Hf2Zr2SnS10 (P-3m1), biaxially strained by -0.75% in the (0001) plane by PBE+D3(BJ) → a-axis length 3.600 Å, cell parameter along the c axis 28.82 Å, calculated density 5.023 g/cm3, mean distance to the closest neighbouring atom 2.548 Å, shortest center-to-vertex distance in the Hf coordination polyhedron 2.540 Å, longest Hf–X distance (X = first-shell neighbor) 2.541 Å
YCr6Ge6 (P6/mmm), uniaxial strain ε = +0.5% along [0001] by PBEsol → average lateral strain -0.105 %
MgO by RPBE → volume 10.1 Å³ per atom [experiment: volume = 9.31 Å³/atom (296 K, diffraction)]
AuAlSe2 (P3m1) by PBEsol → ΔHf -0.28 eV atom⁻¹
MoPt2-type CrNi2 by PBEsol → calculated density 8.909 g/cm3, mean distance to the closest neighbouring atom 2.439 Å, a-axis length 2.445 Å, cell parameter along the b axis 3.525 Å, cell parameter along the c axis 7.327 Å, average Cr-site bond length (12 nearest neighbors) 2.459 Å [experiment: a = 2.508 Å (polycrystal, synchrotron XRD, on the paper's own axes)]
HfTiSnSiO8 (I-4m2) by HSE06 → calculated electronic band gap 4.26 eV
Al3As2Sb (I-4m2) by PBE → mh* (harmonic average over directions) 0.198 m₀
SrZrO2Te (P4/mmm) by r2SCAN+D3(BJ) → bulk elastic modulus 95 GPa
Na4BrCl3 (Pm-3m), biaxially strained by +3% in the (001) plane by revPBE+D3(BJ) → volume 24.1 Å³ per atom
TiSi2O6 (C2), -0.75% biaxial strain in the (001) plane by PBE → a-axis length 9.402 Å, cell parameter along the b axis 5.015 Å, cell parameter along the c axis 5.777 Å, calculated density 2.439 g/cm3, mean distance to the closest neighbouring atom 1.652 Å, shortest center-to-vertex distance in the Ti coordination polyhedron 1.813 Å
In3GaP4 (P-43m), -1.2% biaxial strain in the (111) plane by SevenNet-l3i5 (machine-learned potential) → volume 24.5 Å³ per atom
Na2HCl (R-3m) by PET-OMat-S+D3(BJ) (machine-learned potential) (remark: without LO-TO splitting) → highest-frequency Γ mode without LO–TO splitting 695 cm-1